Calculated properties

* NiAg2Mn2O6 (R3): B1WC maximum site-projected spin moment 2.880 μB
* FeTiV₂ (Immm, orthorhombic): hybrid DFT (HSE06) softest optical mode frequency at q = 0 (negative if unstable) 194.1 cm-1
* C₁₈H₄F₄N₄Se₄ (P-1, triclinic): r2SCAN+D3(BJ) formation energy per atom -0.1 eV per atom
* TiVGe (I4/mmm): DFT (r2SCAN) formation energy per atom -0.6 eV per atom
* W4AlGeC2 (P-6m2): DFT (r2SCAN) ρ_calc 13.42 g/cc, average distance from each atom to its closest neighbor 2.275 Å, a-axis lattice constant 3.075 Å, unit-cell edge length c 12.98 Å, W-site bond length averaged over the 3 nearest neighbours 2.125 Å
* Ge₃La₄Se₃Y₂ (P-1, triclinic): DFT (r2SCAN) density of states N(E) averaged over approximately E_F ± 0.4 eV 0.321 states/eV per atom, energy relative to the C2/m ordering 0.249 meV/atom
* double perovskite AgAuCl₆Cs₂ (I4/mmm, tetragonal), +0.8% [001] uniaxial strain: PET-OMat-S (machine-learned potential) cell volume per atom 32 Å³ per atom; vs expt.: unstrained AgAuCl6Cs2 (I4/mmm): volume = 29.98 Å³/atom (diffraction)
* Fe₄O₁₃P₅ (P-1, triclinic): DFT (PBEsol) (remark: not the ground state; doubtful: the cells may be in different spin or electronic states, so their differences needn't come from the stated change) formation energy per atom -1.4 eV per atom
* F₆GaK₂Li (Fm-3m, cubic), at 10 GPa: vdW-DF3-opt2 electron effective mass m* 0.74 m_e
* MnNiZr₈ (C2/m, monoclinic), +1.5% [010] uniaxial strain: DFT (PBEsol) density of states N(E) averaged over approximately E_F ± 0.2 eV 1.241 states/eV per atom, E_strain 1.762 meV/atom, uniaxial stress σ (positive in tension) 1.901 GPa
* MnTe₄Ti (C2/m, monoclinic), biaxially strained by -1.6% in the (100) plane: r2SCAN+rVV10 density of states N(E) averaged over approximately E_F ± 0.2 eV 0.410 states/eV per atom, spin polarization near E_F 56.86 %, maximum site-projected spin moment 3.666 μB, E_strain 2.719 meV/atom, half-trace of the in-plane stress tensor (compression negative) -0.970 GPa
* F₆FeTl (R-3, rhombohedral): DFT (PBEsol) net spin moment 0.6 μB/atom
* Ge₅S₂Se₂Te (R3m, rhombohedral): PET-OMat-S (machine-learned potential) bulk modulus B_0 35 GPa
* CrC (Fm-3m), -1% biaxial strain in the (001) plane: WC (remark: doubtful) net spin moment 0.3 μB/atom
* GaI₄Na₃ (I4/mmm, tetragonal), +3% [110] uniaxial strain: hybrid DFT (HSE06) theoretical lowest direct bandgap 2.748 eV, E_strain 1.782 meV/atom, uniaxial stress σ (positive in tension) 0.551 GPa
* CsHgKPb (Ama2, orthorhombic): DFT (LDA) (remark: doubtful: it includes the strain energy of another functional's geometry) formation energy per atom -0.3 eV per atom
* chalcopyrite AgGaS2 (I-42d): MN12-SX theoretical band gap E_g 2.2 eV; vs expt.: band gap = 2.75 eV (chalcopyrite)
* NiPtRu₄ (Cm, monoclinic), Cm ordering, 38% unlike pairs: hybrid DFT (HSE06) (remark: doubtful: it includes the strain energy of another functional's geometry) energy relative to the Amm2 ordering 12.95 meV/atom
* Pd₆Pt (C2/m, monoclinic): r2SCAN+rVV10 density of states N(E) averaged over approximately E_F ± 0.2 eV 1.965 states/eV per atom
* strontium hexafluorogermanate (SrGeF₆) (R-3m, rhombohedral): DFT (r2SCAN) electron effective mass m* 0.60 m_e
* Cu₃O₄Zn (Pm-3n, cubic): SevenNet-l3i5 (machine-learned potential) formation energy per atom -0.7 eV per atom
* Ni₂Sc (Fd-3m, cubic), at 5 GPa: PET-MAD-S 1.6 (machine-learned potential) cell volume per atom 13 Å³ per atom; vs expt.: Ni2Sc (Fd-3m) at ambient pressure: volume = 13.72 Å³/atom (diffraction)
* ytterbium arsenate (YbAsO₄) (I4₁/amd, tetragonal), -3% [001] uniaxial strain: DFT (r2SCAN) (remark: 4f levels left out) m_h* (harmonic average over directions) 2.624 m_e, E_strain 11.35 meV/atom, uniaxial stress σ (positive in tension) -9.597 GPa
* CrNZr₂ (P6₃/mmc, hexagonal): optPBE-vdW (remark: not the ground state) net spin moment 0.6 μB/atom